{"formula": "trigonal SnSSe", "sg": "P3m1", "case": "Mo on the Sn site (next to 6 S), sublattice concentration 1/8", "xc": "LDA", "substitutional energy [eV]": -0.29}
{"formula": "Ta2NbC3", "sg": "C2/m", "xc": "GGA-PBEsol", "E_f [eV/atom]": -0.67}
{"formula": "tetragonal CdZnSe2", "sg": "P-4m2", "case": "neutral Se vacancy, +3% biaxial (001) strain, 32-atom supercell, elemental reference states", "xc": "PET-OMat-S (machine-learned potential)", "E_f [eV]": 2.59}
{"formula": "lithium telluride", "case": "(111)-oriented slab, ≈11 Å thick, Li → Na substitution at the outermost Li sites", "xc": "PW91+U", "calculated bandgap energy [eV]": 1.66}
{"formula": "monoclinic Ga5As4Bi", "sg": "Cm", "case": "Se on the As site (site 2 of 2), sublattice concentration 1/12", "xc": "GGA-PBEsol", "unit cell dimension a [Å]": 7.092, "b lattice parameter [Å]": 20.60, "lattice constant c [Å]": 4.113, "mean distance between the dopant and its 4 nearest neighbours [Å]": 2.577, "volumetric strain based on volume per atom [%]": 1.336}
{"formula": "NaBeAs", "sg": "P63/mmc", "case": "(11-20) surface, 9.6 Å film", "xc": "r²SCAN", "VBM depth below vacuum [eV]": 4.77}
{"formula": "beta-tin(IV) nitride", "case": "(0001) surface, 8.6 Å thick", "xc": "GGA-PBEsol", "mean nearest-neighbour distance [Å]": 2.007, "vertical distance between the film's topmost and bottommost nuclei [Å]": 7.622, "minimum distance between any two atoms [Å]": 1.951}
{"formula": "monoclinic HfSn3O8", "sg": "P2/m", "case": "Ga on the Sn site (site 2 of 2), sublattice concentration 1/6", "xc": "r²SCAN", "remark": "doubtful: it includes the strain energy of another functional's geometry", "substitutional energy [eV]": 2.07}
{"formula": "cubic tantalum monocarbide", "sg": "F-43m", "case": "(1 1 0) surface, 6.7 Å thick", "xc": "GGA-PBEsol", "remark": "doubtful: the gap is so narrow that the bands may be crossed or inverted", "calculated minimum vertical band gap [eV]": 0.121}
{"formula": "InGaO3 II", "xc": "SevenNet-l3i5 (machine-learned potential)", "V/N [Å^3/atom]": 12.0, "measured": "volume 11.42 Å³/atom (diffraction)"}
{"formula": "Li6O2ClBr", "sg": "P4/mmm", "case": "neutral Li vacancy (10-fold site), 30-atom cell", "xc": "GGA-PBE", "calculated maximum bandgap in the neighbourhood of the Fermi energy [eV]": 4.593, "calculated E_LUMO − E_HOMO [eV]": 0.000}
{"formula": "rhombohedral W2CoIr3", "sg": "R-3m", "xc": "rVV10", "remark": "not the ground state; doubtful: the result may owe much to the strain of another method's geometry", "spin polarization near EF [%]": -14.75, "maximum site-projected spin moment [μB]": 0.811}
{"formula": "CoCuSn2", "sg": "P-3m1", "case": "(11-20) surface, 6.0 Å film", "xc": "GGA-PBEsol", "mean nearest-neighbour distance [Å]": 2.524, "vertical distance between the film's topmost and bottommost nuclei [Å]": 3.881, "minimum distance between any two atoms [Å]": 2.506}
{"formula": "tetragonal AgInFe4O8", "sg": "I-4m2", "xc": "GGA-PBEsol", "maximum site-projected spin moment [μB]": 3.588}
{"formula": "hexagonal MoAl5", "sg": "P6_322", "case": "(10-10) surface, 12.7 Å thick", "xc": "GGA-PBEsol", "work function φ [eV]": 4.12}
{"formula": "rhombohedral zinc silicon nitride", "sg": "R3m", "case": "(11-20) surface, 7.6 Å thick", "xc": "HSE06@PBE", "VBM depth below vacuum [eV]": 6.50}
{"formula": "Pb2SnSeTe2", "sg": "P-3m1", "case": "(10-10) surface, 7.8 Å film", "xc": "HSE06", "calculated minimum vertical band gap [eV]": 1.206}
{"formula": "orthorhombic HfZrTi2O8", "sg": "C222", "xc": "HSE06", "remark": "doubtful: it includes the strain energy of another functional's geometry", "formation energy referenced to the I-4m2 phases of HfTiO4 and ZrTiO4 [meV per atom]": 0.589}
{"formula": "NiAs-type vanadium phosphide", "sg": "P6_3/mmc", "xc": "PET-OMat-S (machine-learned potential)", "V/N [Å^3/atom]": 13.3, "measured": "volume 13.62 Å³/atom (diffraction)"}
{"formula": "trigonal CdZrCSe", "sg": "P3m1", "case": "Ti on the Zr site, sublattice concentration 1/9", "xc": "HSE06", "calculated maximum bandgap in the neighbourhood of the Fermi energy [eV]": 1.594, "calculated E_LUMO − E_HOMO [eV]": 1.594}
{"formula": "zinc-blende cadmium selenide", "sg": "F-43m", "xc": "WC", "longitudinal sound velocity vl (polycrystalline) [km s⁻¹]": 3.635, "transverse acoustic velocity vT in polycrystalline form [km s⁻¹]": 1.618, "Debye characteristic temperature from elastic data [K]": 178.2, "measured": "CdSe (P63mc): longitudinal speed of sound 3.86 km/s (single crystal, 300 K, piezoelectrically active mode), transverse speed of sound 1.59 km/s, Debye temperature 181 K"}
{"formula": "orthorhombic WGeSi", "sg": "Cmmm", "xc": "r²SCAN", "remark": "doubtful: it includes the strain energy of another functional's geometry", "E_f [eV/atom]": -0.07}
{"formula": "orthorhombic Cu2Ag2SO", "sg": "Cmm2", "xc": "MACE-MPA-0 (machine-learned potential)", "G_Hill [GPa]": 4.09, "Hill-averaged Young's modulus [GPa]": 12.00, "max. Γ phonon freq. (computed cell) [cm-1]": 512.6, "isotropic Poisson ratio (VRH)": 0.467, "longitudinal sound velocity vl (polycrystalline) [km s⁻¹]": 3.432, "transverse acoustic velocity vT in polycrystalline form [km s⁻¹]": 0.856}
{"formula": "rhombohedral ScAlAs2", "sg": "R-3m", "xc": "optB86b-vdW", "density of states within about 0.4 eV of the Fermi energy [states/eV per atom]": 0.224}
{"formula": "tetragonal Y2InCu", "sg": "P4/mmm", "case": "neutral Cu-on-In antisite defect, 32-atom cell, μi = μi(pure element)", "xc": "MACE-MPA-0 (machine-learned potential)", "E_f [eV]": 0.40}
{"formula": "rhombohedral chromium(III) bromide", "case": "isolated sheet, 2-layer-thick film", "xc": "vdW-DF2", "electron affinity (EA) [eV]": 5.23}
{"formula": "rhombohedral Mg6ZnS7", "sg": "R-3m", "case": "neutral S-on-Mg antisite defect (site 3 of 3), 42-atom host supercell", "xc": "GGA-PBE", "average outward relaxation of the first-neighbor shell around the defect [Å]": 0.089, "displacement d_max of the most displaced host atom [Å]": 0.236}
{"formula": "trigonal InScN2", "sg": "P3m1", "case": "neutral N vacancy (next to 1 In and 3 Sc), -1% biaxial (0001) strain, 36-atom supercell, elemental reference states", "xc": "PET-OMat-S (machine-learned potential)", "E_f [eV]": 2.53}
{"formula": "corundum-type In2O3", "sg": "R-3c", "case": "(0001) surface, 7.3 Å film", "xc": "GGA-PBEsol", "VBM depth below vacuum [eV]": 6.77, "measured": "In2O3 (Ia-3): ionisation energy 8.15 eV"}
{"formula": "cubic Nb2Cd3Sb4", "sg": "P-43m", "xc": "LAK", "calculated bandgap energy [eV]": 0.00}
{"formula": "monoclinic indium monotelluride", "sg": "C2/m", "case": "(1 1 0) surface, 16.6 Å thick", "xc": "LDA (VWN)", "remark": "doubtful: it includes the strain energy of another functional's geometry", "γ_surf [J/m^2]": 0.39}
{"formula": "monoclinic PbCd2SeTe2", "sg": "Cm", "xc": "LAK", "orientationally averaged effective hole mass (harmonic average) [m₀]": 0.554}